We ran r²SCAN on Ti4Hf3Sc8ZnN16 (No. 160) and found that its least plasma energy over polarisations is 3.27 eV, its ratio of the second-greatest to the greatest of the three principal plasma energies is 1, its share of sunlight that a flat surface absorbs is 50 %, its transmittance of daylight through a film 10 nm thick is 80 %, its plasmonic quality −ε1/ε2 at 633 nm is 0.00 and its reflectance at 633 nm is 19 %. When InMg5 (No. 63) is calculated with r²SCAN, for the best-conducting or the mean polarisation, the energy of the lowest plasmon for the best-conducting or the mean polarisation is 11.25 eV. We ran Boltzmann equation in the hybrid HSE06, with Li's mass set to 1 on LiBO2 (I-42d) (temperature: 300, grain: 20, mass of: Li, mass: 1.0) and found that its mean lattice thermal conductivity at 300 K by the Boltzmann equation in HSE06, with one element's mass changed is 81.18 W/(m K), its lattice thermal conductivity in its best direction at 300 K by the Boltzmann equation in HSE06, with one element's mass changed is 83.93 W/(m K), its lattice thermal conductivity in its worst direction at 300 K by the Boltzmann equation in HSE06, with one element's mass changed is 79.81 W/(m K), its ratio of the best direction's lattice thermal conductivity to the worst's at 300 K by the Boltzmann equation in HSE06, with one element's mass changed is 1.05, its mean lattice thermal conductivity with one isotope of each element at 300 K by the Boltzmann equation in HSE06, with one element's mass changed is 82.62 W/(m K) and its mean width of the phonons, as a share of their frequency, at 300 K by the Boltzmann equation in HSE06, with one element's mass changed is 0.49 %. As measured, W2MnB2 (P4/mbm) has a volume of 10.58 Å³/atom (diffraction). When W2MnB2 (Immm) is calculated with r²SCAN, the volume is 10.5 Å³ per atom. When Pt3VTaMgGe3 (No. 8) is calculated with r²SCAN, the formation energy is -0.62 eV per atom. We ran r²SCAN on RhGa2ScO6 (No. 164) and found that its calculated band gap is 2.01 eV. We ran HSE06+D3 on scandium monoantimonide (ScSb) (No. 216) and found that its net magnetic moment is 0.00 μB per atom. When the (11-20) face of Be13Pd2Li3 (No. 187) is calculated with r²SCAN, the work function is 3.77 eV. When Rh3FeO6 (No. 146) is calculated with r²SCAN+U with the gap of HSE06, with independent particles, the film's extinction coefficient k at 365 nm is 1.65 and the film's refractive index n at 365 nm is 3.77. Experiment gives Cu2Y2O5 (Pnma) a volume of 13.77 Å³/atom (diffraction). When Cu2Y2O5 (No. 62) is calculated with r²SCAN+U, the volume is 13.8 Å³ per atom. When zinc tin nitride (ZnSnN2) (No. 26) is calculated with r²SCAN, the density is 6.53 g/cm³, the energy above competing phases is -68 meV/atom and the cohesive energy is 3.64 eV/atom. When SiC3 (No. 137) is calculated with r²SCAN, the calculated band gap is 1.63 eV. When PtIrRa6 (No. 146) is calculated with r²SCAN, the shear modulus is 5 GPa and the Young's modulus is 13 GPa. We ran r²SCAN+U on Sc2Cu2Ge4O13 (No. 11) and found that its formation energy is -2.20 eV per atom. We ran r²SCAN on Sc4ON3 (Pm-3m) and found that its least plasma energy over polarisations is 4.54 eV, its ratio of the second-greatest to the greatest of the three principal plasma energies is 1, its share of sunlight that a flat surface absorbs is 51 %, its transmittance of daylight through a film 10 nm thick is 93 %, its plasmonic quality −ε1/ε2 at 633 nm is 0.00 and its reflectance at 633 nm is 2 %. When CuBe (Pm-3m) is calculated with r²SCAN+rVV10, the shear modulus is 82 GPa and the Young's modulus is 210 GPa. We ran HSE06 on AlLiGe2P4 (No. 82) and found that its volume is 20.1 Å³ per atom. We ran a model fitted to full electron-phonon transport (PBEsol, on bands fitted to HSE06's) on HgZn3BeSe5 (P1) (carriers: electrons) and found that its best power factor with electrons, as a mean over directions, by a model fitted to full matrix elements is 5.5 μW/(cm K²). We ran r²SCAN on Mo3O7F2 (No. 63) and found that its contrast of the reflectance between polarisations at 555 nm is 29 points. When α-copper(II) molybdate (temperature: 300) is calculated with HSE06, the share of the heat-carrying phonons' scattering that is by four-phonon collisions at 300 K by the Boltzmann equation in HSE06 is 30.7 % and the free path beyond which half of the heat is carried at 300 K by the Boltzmann equation in HSE06 is 9.8 nm. We ran r²SCAN, from the optical spectrum on VSc23O32 (No. 123) (wavelength: 633, thickness: 10) and found that its plasma energy of the free electrons is 3.80 eV. We ran perturbation theory (r²SCAN) on kesterite SnZnAg2Te4 (temperature: 900, bands: hse06, carriers: holes, doping: 19) and found that its electronic permittivity, as AMSET was given it is 11.2. We ran HSE06 on Al4MnAs2P2Se (No. 44) and found that its formation energy is -0.72 eV per atom. We ran r²SCAN on the (110) face of BeOsYB (No. 33) and found that its surface energy is 2.09 J/m². When Al2CS (I-42d) is calculated with r²SCAN, the lattice thermal conductivity in its best direction at 300 K by the Boltzmann equation in r2SCAN is 69.46 W/(m K). We ran r²SCAN with the coupling to phonons on Nb3As2Te2 (P-3m1) and found that its Sommerfeld coefficient γ in r2SCAN is 15.06 mJ/(mol K²). We ran r²SCAN on CdZnAs2 (Pca21) and found that its density is 6.26 g/cm³, its energy above competing phases is 49 meV/atom and its cohesive energy is 2.23 eV/atom. We ran r²SCAN on the (001) face of CoSbSe (No. 61) (spin-unpolarized) and found that its surface energy is 0.70 J/m². We ran r²SCAN+rVV10 on the (11-21) face of Zr3Sc2Te6 (No. 162) and found that its work function is 3.43 eV. When Zn3AsP (No. 142) is calculated with r²SCAN+rVV10, the density is 5.28 g/cm³, the energy above competing phases is 4 meV/atom and the cohesive energy is 2.55 eV/atom. We ran r²SCAN, from the Fermi surface on Ta2Ti2SrBa2KO12 (No. 115) and found that its mean plasma frequency is 2.51 eV. We ran r²SCAN on 1T-titanium(IV) telluride and found that its root-mean-square Fermi velocity is 4.51 10⁵ m/s, its plasma frequency along a is 3.37 eV, its plasma frequency along b is 3.37 eV and its plasma frequency along c is 1.99 eV.